formula	space group	system	measured	method	cell volume per atom [A^3/atom]
Ni3Sb	Pmmn	-2% uniaxial strain along [001]	unstrained Ni3Sb (Pmmn): volume = 13.02 Å³/atom (diffraction)	DFT (PBE)	12.9
Ga6Se7	P21/m	(001) biaxial strain, ε = +1.5%	-	DFT (PBEsol)	21.4
SnSiO4	R-3m	-	-	rigid-ion Morse (force field)	22.5
Rb2KInF6	Fm-3m	(001) biaxial strain, ε = +2.4%	unstrained Rb2KInF6 (Fm-3m): volume = 18.78 Å³/atom (298 K, diffraction)	DFT (PBEsol)	19.7